Calculated properties

Formula  Symmetry  System  Method  Remark  Result  lab value
C1 Fe2 Ga1  P6_3/mmc  -  r2SCAN  not the ground state  calculated density 7.581 g/cc; average nearest-neighbor distance ⟨d_NN⟩ 2.097 Å; lattice parameter a 2.831 Å; unit-cell edge length c 12.21 Å; average distance from the Fe site to its 3 nearest neighbors 1.928 Å  -
Ag3 Ta1  Fm-3m  -  r2SCAN  -  calculated density 12.28 g/cc; average nearest-neighbor distance ⟨d_NN⟩ 2.809 Å; lattice parameter a 6.486 Å; average distance from the Ag site to its 12 nearest neighbors 2.954 Å  -
C12H10AgN12  P-1  -  r2SCAN+D3(BJ)  -  calculated density 1.840 g/cc; average nearest-neighbor distance ⟨d_NN⟩ 1.175 Å; lattice parameter a 6.389 Å; lattice parameter b 7.477 Å; unit-cell edge length c 9.193 Å; average distance from the Ag site to its 4 nearest neighbors 2.178 Å  -
Ge1 Pt1 Zr1  Pnma  -  r2SCAN  -  calculated density 11.60 g/cc; average nearest-neighbor distance ⟨d_NN⟩ 2.618 Å; lattice parameter a 6.695 Å; lattice parameter b 3.988 Å; unit-cell edge length c 7.698 Å; average distance from the Zr site to its 13 nearest neighbors 3.044 Å  a = 6.658, b = 3.975, c = 7.665 Å (powder XRD, on the paper's own axes)
Ga1 Ge1 Sc1  Cmcm  -  r2SCAN  -  calculated density 5.731 g/cc; average nearest-neighbor distance ⟨d_NN⟩ 2.743 Å; lattice parameter a 3.932 Å; lattice parameter b 10.02 Å; unit-cell edge length c 5.511 Å; average distance from the Ga site to its 12 nearest neighbors 2.945 Å  -
Ca2 N5 Zr2  P4/mmm  -  r2SCAN  -  calculated density 3.985 g/cc; average nearest-neighbor distance ⟨d_NN⟩ 2.224 Å; lattice parameter a 4.006 Å; unit-cell edge length c 8.639 Å; d_avg (Ca site to first-shell neighbours) 3.103 Å  -
C6H8Al2O4  P-1  -  rVV10  -  calculated density 1.675 g/cc; average nearest-neighbor distance ⟨d_NN⟩ 1.156 Å; lattice parameter a 4.991 Å; lattice parameter b 5.058 Å; unit-cell edge length c 8.246 Å; average distance from the Al site to its 3 nearest neighbors 1.824 Å  -
C3H5F5NNb  Pna21  -  r2SCAN+D3(BJ)  -  calculated density 2.103 g/cc; average nearest-neighbor distance ⟨d_NN⟩ 1.410 Å; lattice parameter a 10.99 Å; lattice parameter b 9.364 Å; unit-cell edge length c 7.457 Å; d_avg (F site to first-shell neighbours) 1.877 Å  -
Mg7 Se5 Te2  R3m  -  r2SCAN  -  calculated density 3.454 g/cc; average nearest-neighbor distance ⟨d_NN⟩ 2.597 Å; lattice parameter a 4.299 Å; unit-cell edge length c 73.91 Å; average distance from the Mg site to its 4 nearest neighbors 2.638 Å  -
inverse Heusler Fe2CoGe  -  +1% biaxial strain in the (110) plane  PBEsol  -  calculated density 8.935 g/cc; average nearest-neighbor distance ⟨d_NN⟩ 2.434 Å; shortest bond length from Co to its first coordination sphere 2.433 Å; longest Co–neighbour distance in the first coordination sphere 2.465 Å; strain component in the direction normal to (110) -0.794 %  -
Cu12 Mo1  Im-3  -  r2SCAN  -  calculated density 8.791 g/cc; average nearest-neighbor distance ⟨d_NN⟩ 2.498 Å; lattice parameter a 6.870 Å; average distance from the Cu site to its 11 nearest neighbors 2.573 Å  -
Fe1 Ga3 Mn2  P4/mmm  -  PBEsol  -  calculated density 8.223 g/cc; average nearest-neighbor distance ⟨d_NN⟩ 2.591 Å; lattice parameter a 2.659 Å; unit-cell edge length c 21.41 Å; average distance from the Ga site to its 14 nearest neighbors 2.751 Å  -
Al2 O5 Sr2  Immm  -  PBEsol  -  calculated density 2.903 g/cc; average nearest-neighbor distance ⟨d_NN⟩ 1.873 Å; lattice parameter a 3.697 Å; lattice parameter b 6.011 Å; unit-cell edge length c 15.92 Å; average distance from the Al site to its 3 nearest neighbors 1.699 Å  -
TiRu3  Imm2  -  r2SCAN  -  calculated density 10.39 g/cc; average nearest-neighbor distance ⟨d_NN⟩ 2.648 Å; lattice parameter a 2.764 Å; lattice parameter b 8.684 Å; unit-cell edge length c 4.673 Å; average distance from the Ti site to its 12 nearest neighbors 2.711 Å  -
MnPt7  Cmmm  -  PBEsol  -  calculated density 19.96 g/cc; average nearest-neighbor distance ⟨d_NN⟩ 2.715 Å; lattice parameter a 5.479 Å; lattice parameter b 11.08 Å; unit-cell edge length c 3.893 Å; average distance from the Pt site to its 12 nearest neighbors 2.758 Å  -
Ag2CdGeSeTe3  Ama2  -  r2SCAN  -  calculated density 5.820 g/cc; average nearest-neighbor distance ⟨d_NN⟩ 2.603 Å; lattice parameter a 8.910 Å; lattice parameter b 8.776 Å; unit-cell edge length c 12.59 Å  -
Hf10 Pd1 Pt1  C2/m  -  r2SCAN  -  calculated density 13.95 g/cc; average nearest-neighbor distance ⟨d_NN⟩ 2.891 Å; lattice parameter a 9.760 Å; lattice parameter b 6.725 Å; unit-cell edge length c 7.950 Å; ∠(a, c) of the conventional cell 107.9 °  -
Mg1 Pb1 Se3 Sn1  P2_1/m  -  HSE06  -  calculated density 5.404 g/cc; average nearest-neighbor distance ⟨d_NN⟩ 2.674 Å; lattice parameter a 8.985 Å; lattice parameter b 4.210 Å; unit-cell edge length c 9.561 Å; ∠(a, c) of the conventional cell 93.81 °  -
Ag1 Au3 Ga4 O8  R-3m  -  HSE06  -  calculated density 9.523 g/cc; average nearest-neighbor distance ⟨d_NN⟩ 2.007 Å; lattice parameter a 6.017 Å; unit-cell edge length c 18.45 Å; average distance from the Ga site to its 6 nearest neighbors 1.999 Å  -
B4 C4 Ca1 Sr1  P4/nbm  -  HSE06  -  calculated density 3.244 g/cc; average nearest-neighbor distance ⟨d_NN⟩ 1.786 Å; lattice parameter a 5.361 Å; unit-cell edge length c 7.798 Å  -
As1 C2 In1 V4  P-6m2  -  r2SCAN  -  calculated density 6.924 g/cc; average nearest-neighbor distance ⟨d_NN⟩ 2.210 Å; lattice parameter a 3.056 Å; unit-cell edge length c 12.38 Å; average distance from the In site to its 12 nearest neighbors 2.985 Å  -
Al4 Cu2 Rh1  Cmmm  -  r2SCAN  -  calculated density 5.625 g/cc; average nearest-neighbor distance ⟨d_NN⟩ 2.526 Å; lattice parameter a 6.086 Å; lattice parameter b 8.075 Å; unit-cell edge length c 4.060 Å; average distance from the Rh site to its 12 nearest neighbors 2.650 Å  -
Ge2 Pt1 S1 Se2  P3m1  -  PBEsol  -  calculated density 7.722 g/cc; average nearest-neighbor distance ⟨d_NN⟩ 2.602 Å; lattice parameter a 3.817 Å; unit-cell edge length c 18.07 Å; average distance from the Pt site to its 6 nearest neighbors 2.566 Å  -
Li2 Na1 P2 Y1  P-3m1  -  PBEsol  -  calculated density 3.017 g/cc; average nearest-neighbor distance ⟨d_NN⟩ 2.579 Å; lattice parameter a 4.155 Å; unit-cell edge length c 6.911 Å; average distance from the Y site to its 6 nearest neighbors 2.896 Å  -
Mo4 Sc1 Ta1  C2/m  -  r2SCAN  -  calculated density 10.06 g/cc; average nearest-neighbor distance ⟨d_NN⟩ 2.725 Å; lattice parameter a 10.37 Å; lattice parameter b 3.183 Å; unit-cell edge length c 6.407 Å; ∠(a, c) of the conventional cell 107.9 °  -
Cu4 P3 S4  P-1  -  r2SCAN  -  calculated density 3.939 g/cc; average nearest-neighbor distance ⟨d_NN⟩ 2.147 Å; lattice parameter a 6.336 Å; lattice parameter b 6.855 Å; unit-cell edge length c 10.20 Å; d_avg (S site to first-shell neighbours) 2.293 Å  -
Mg1 S2 Zn1  R3m  -  r2SCAN  -  calculated density 3.029 g/cc; average nearest-neighbor distance ⟨d_NN⟩ 2.369 Å; lattice parameter a 3.901 Å; unit-cell edge length c 38.39 Å; average distance from the S site to its 4 nearest neighbors 2.393 Å  -
Sr2CoPd3Zn4  P-4m2  -  PBEsol  -  calculated density 7.222 g/cc; average nearest-neighbor distance ⟨d_NN⟩ 2.650 Å; lattice parameter a 4.261 Å; unit-cell edge length c 10.32 Å; d_avg (Zn site to first-shell neighbours) 2.505 Å  -
Ba2 Co1 Se6 Zn1  Fm-3m  -  r2SCAN  -  calculated density 5.885 g/cc; average nearest-neighbor distance ⟨d_NN⟩ 2.649 Å; lattice parameter a 9.950 Å; average distance from the Co site to its 6 nearest neighbors 2.414 Å  -
S1 Se5 Sn2 Ti1  P3m1  -  r2SCAN+rVV10  -  calculated density 5.351 g/cc; average nearest-neighbor distance ⟨d_NN⟩ 2.630 Å; lattice parameter a 3.725 Å; unit-cell edge length c 18.40 Å; average distance from the Ti site to its 6 nearest neighbors 2.545 Å  -
Ag2 Br6 Cs1 Rb1  P4/mmm  P4/mmm order with 33% unlike pairs  PBEsol  -  calculated density 5.034 g/cc; average nearest-neighbor distance ⟨d_NN⟩ 2.874 Å  -
Co9 Hf2 Ta1  R-3m  -  r2SCAN  -  calculated density 12.07 g/cc; average nearest-neighbor distance ⟨d_NN⟩ 2.417 Å; lattice parameter a 4.680 Å; unit-cell edge length c 23.24 Å; average distance from the Ta site to its 20 nearest neighbors 2.936 Å  -